DFT-r2SCAN gives Cd3PbTe4 (Pm-3m) (lattice fixed to that of Hg3PbTe4) a mean nearest-neighbour distance of 3.107 Å and an average nearest-neighbor distance at the 6-coordinate Cd site of 3.107 Å.
DFT-PBEsol gives Cs2CdZnF6 (Fm-3m) a calculated density of 5.734 g/cc, a mean nearest-neighbour distance of 2.284 Å, a cell parameter a of 8.644 Å and an average nearest-neighbor distance at the 12-coordinate Cs site of 3.058 Å.
r2SCAN-L predicts that Y6ScAlN8 (P2/m) has a direction-averaged hole mass m_h (harmonic mean) of 0.410 m_0 and an optical transition energy (median) of 4.400 eV.
Experiment gives unstrained SiC (wurtzite, P63mc) a refractive index of 2.654. HSE06+BSE gives carborundum (P3m1) ([11-20]–[0001] shear strain: +0.75%) a 589 nm reflectivity of 21.61 % and a n at 589 nm of 2.737.
DFT-r2SCAN predicts that Ga4Al3P2As5 (Imm2) has a ΔH_f of -0.5 eV/atom.
DFT-PBEsol predicts that Tl4SnSe8 (R3m) (uniaxial strain ε = -2.25% along [0001]) has an E_strain of 1.948 meV/atom and a uniaxial stress (tension positive) of -0.933 GPa.
r2SCAN+rVV10 gives MgZrFeGe2 (C2/m) a ΔH_f of -0.3 eV/atom.
MACE-MPA-0 (machine-learned potential) gives Mn4NiCu5 (P3m1) (remark: not the ground state) a ΔH_f of 0.1 eV/atom.
DFT-PBEsol predicts that Os2Fe4GaSn (Amm2) (+1.2% biaxial strain in the (010) plane) has a calculated band gap of 0.0 eV.
DD-r2SCANH predicts that VNO2Cl6 (Cmmm) has a calculated band gap of 2.1 eV.
When ZnS (phase not stated) is measured, the electron mass is 0.28 m_e (300 K). DFT (LDA) gives ZnS (P3m1) an effective mass of electrons of 0.16 m_0.
HISS gives MoRu3Ni2 (Amm2) (uniaxial strain ε = -1% along [100]) a calculated band gap of 0.0 eV.
DFT-PBEsol gives FeNi5 (P4/mmm) an electronic density of states near the Fermi level (within about 0.2 eV) of 1.271 states/eV per atom, a spin polarization around the Fermi energy of -70.73 % and a maximum atom-resolved spin moment of 2.573 μ_B.
PET-MAD-S 1.6 (machine-learned potential) predicts that WTiMo2Se8 (Imm2) (remark: doubtful: it includes the strain energy of another functional's geometry) has a ΔH_f of -0.8 eV/atom.
MACE-MPA-0 (machine-learned potential) predicts that LaN2 (Fm-3m) has a ΔH_f of 0.3 eV/atom.
MS1 predicts that HfSn2GeO8 (Cmmm) has a ΔH_f of -2.2 eV/atom.
DFT-PBEsol predicts that lanthanum orthotantalate (Pbca) ((001) plane strained biaxially by +2.4%, remaining dimensions unchanged) has an effective mass of electrons of 0.77 m_0.
r2SCAN+rVV10 gives MoTiSe4 (C2/m) an average nearest-neighbor distance at the 6-coordinate Mo site of 2.552 Å.
DFT-r2SCAN predicts that PtPdSi (P4/nmm) has a V/N of 15 Å³ per atom.
r2SCAN+D3(BJ) predicts that InPS (C2/m) has a calculated band gap of 1.0 eV.
DFT-PBEsol gives Cu4Sb6N12O (I-43m) a V/N of 15 Å³ per atom.
DFT-PBEsol gives InAl3Sb4 (Fmmm) a V/N of 24 Å³ per atom.
DFT-PBEsol predicts that CsO3Cl (R3m) has a calculated band gap of 5.2 eV.
As measured, C5H14ClN3 (P21/c) has a = 6.969 Å (120 K, X-ray diffraction, on the paper's own axes). HSE06+D3 gives C5H14ClN3 (P21/c) a cell parameter a of 6.978 Å, a b-axis lattice constant of 12.86 Å, a unit-cell parameter c of 10.01 Å, a calculated density of 1.267 g/cc, a mean nearest-neighbour distance of 1.160 Å and a lattice angle β of the conventional cell of 117.8 °.
DFT-r2SCAN predicts that MgPb3TeSe3 (Pm) has an effective mass of electrons of 0.15 m_0.
SevenNet-l3i5 (machine-learned potential) predicts that VSi3C4 (R3m) has a V/N of 11 Å³ per atom.
HSEsol predicts that In3NAsSb (Cm) (Cm atomic arrangement with 56% mixed pairs) has a calculated band gap of 0.0 eV.
DFT-r2SCAN gives Cs4KCuO2Se (P4/mmm) a calculated minimum direct band gap of 1.092 eV.
DFT-r2SCAN predicts that B4NP2As (Pm) has a V/N of 11 Å³ per atom.
DFT-PBEsol predicts that Zr2Fe3Co (P63/mmc) has a ΔH_f of -0.3 eV/atom.
EAM (force field) gives Co2AgCu2 (R-3m) (remark: without LO-TO splitting) a maximum zone-center phonon frequency (no LO-TO splitting) of 264 cm⁻¹.
DFT-r2SCAN predicts that L12 LaPd3 (Pm-3m) has an electronic density of states near the Fermi level (within about 0.4 eV) of 0.247 states/eV per atom.